Task: estimate the DFT-HSE06 result for niobium vanadium oxide (Nb3VO8) (Cmmm) (-3% [010] uniaxial strain, lateral dimensions fixed) (remark: not the ground state).
Answer: net moment 0.33 μB/atom

Q: What does vdW-DF-cx give for MnFeCo6 intermetallic (P4/mmm) (remark: doubtful)?
A: The net moment is 0.88 μB/atom.

Q: What does DFT-r2SCAN give for VFeO2F2 (Pmc21)?
A: The net moment is 0.50 μB/atom.

Task: estimate the DFT-r2SCAN result for a sheet of GeCrTe3 (+2% biaxial strain in its plane).
Answer: net moment 0.60 μB/atom

Q: What does DFT-r2SCAN give for SrFeGe2O6 (C2/c)?
A: The net moment is 0.40 μB/atom.

Q: What does WC give for cadmium manganese sulfide (Cd4MnS5) (R3m) (under biaxial strain of -1% in the (0001) plane)?
A: The net moment is 0.50 μB/atom.

Task: estimate the SCAN result for nickel cobalt boride (NiCo2B) (Pnma).
Answer: net moment 0.77 μB/atom

Task: estimate the DFT-PBEsol result for manganese indium gallium nitride (Mn6InGaN2) (P4/mmm).
Answer: net moment 0.70 μB/atom

Task: estimate the PBE+U result for cesium rubidium manganese fluoride (Cs2RbMn3F9) (P63/mmc).
Answer: net moment 0.00 μB/atom

Q: What does DFT-PBE give for Lu6Fe2In intermetallic (Immm)?
A: The net moment is 0.17 μB/atom.

Q: What does DFT-PBEsol give for spinel cobalt rhodite (under biaxial strain of +1% in the (001) plane)?
A: The net moment is 0.00 μB/atom.

Q: What does DFT-r2SCAN give for molybdenum ditelluride (MoTe2) (Pa-3)?
A: The net moment is 0.68 μB/atom.

Task: estimate the MS2 result for cadmium manganese telluride (CdMn3Te4) (P-3m1) (pressurized to 1.5 GPa).
Answer: net moment 0.62 μB/atom

Q: What does DFT-PBEsol give for Ca2CuFeO4 (P4/mmm) (+2.4% biaxial strain in the (001) plane)?
A: The net moment is 0.42 μB/atom.

Task: estimate the DFT-PBE result for PdFePt3Ni3 intermetallic (P-4m2).
Answer: net moment 0.82 μB/atom

Task: estimate the DFT-r2SCAN result for barium cadmium chromium oxide (Ba3CdCrO6) (R-3c).
Answer: net moment 0.00 μB/atom

Task: estimate the PBE+U result for zinc cadmium copper fluoride (ZnCdCu2F8) (Cccm).
Answer: net moment 0.17 μB/atom

Task: estimate the DFT-PBEsol result for manganese gallium tin oxide (MnGa2SnO6) (P-6m2).
Answer: net moment 0.37 μB/atom

Q: What does DFT (LDA) give for MnCo3 intermetallic (Pm-3m) (remark: doubtful)?
A: The net moment is 0.03 μB/atom.
Experiment gives Co0.75Mn0.25 (alloy, Fm-3m) a saturation moment per atom of 0.5 μB (magnetisation).

Task: estimate the DFT-PBEsol result for CsCl-type ErZn (-2% uniaxial deformation along [110]).
Answer: net moment 1.20 μB/atom

Task: estimate the LAK result for SbFeO3 (R3c) (spins ferromagnetic).
Answer: net moment 1.00 μB/atom

Q: What does DFT-PBEsol give for Mn2OSe (P-4m2) (under biaxial strain of +2% in the (001) plane, other dimensions fixed)?
A: The net moment is 0.00 μB/atom.

Q: What does DFT-PBEsol give for ErPt5 intermetallic (P6/mmm) (-2.4% uniaxial deformation along [11-20])?
A: The net moment is 0.43 μB/atom.

Q: What does DFT-PBEsol give for hafnium niobium chromium nitride (Hf2Nb2CrN5) (I4/mmm) (under biaxial strain of +1.2% in the (001) plane)?
A: The net moment is 0.21 μB/atom.

Q: What does DFT (LDA) give for IrCo2 intermetallic (I4/mcm)?
A: The net moment is 1.26 μB/atom.

Q: What does DFT-PBE give for CoRu (Pm-3m)?
A: The net moment is 0.88 μB/atom.

Task: estimate the DFT-r2SCAN result for Na2NiF5 (C2/m).
Answer: net moment 0.00 μB/atom

Task: estimate the optB88-vdW result for Y166 (YMn6Sn6) (P6/mmm).
Answer: net moment 0.94 μB/atom

Task: estimate the DFT-PBEsol result for FeCo2Ni intermetallic (P4/mmm) (under biaxial strain of +1.2% in the (001) plane).
Answer: net moment 1.58 μB/atom

Q: What does PW91 give for thiospinel Sc2MnS4 (-0.8% uniaxial deformation along [001])?
A: The net moment is 0.71 μB/atom.

Task: estimate the DFT-r2SCAN result for Na3TlNi4F12 (Amm2).
Answer: net moment 0.00 μB/atom

Task: estimate the LAK result for nickel selenide (NiSe) (R-3m).
Answer: net moment 0.00 μB/atom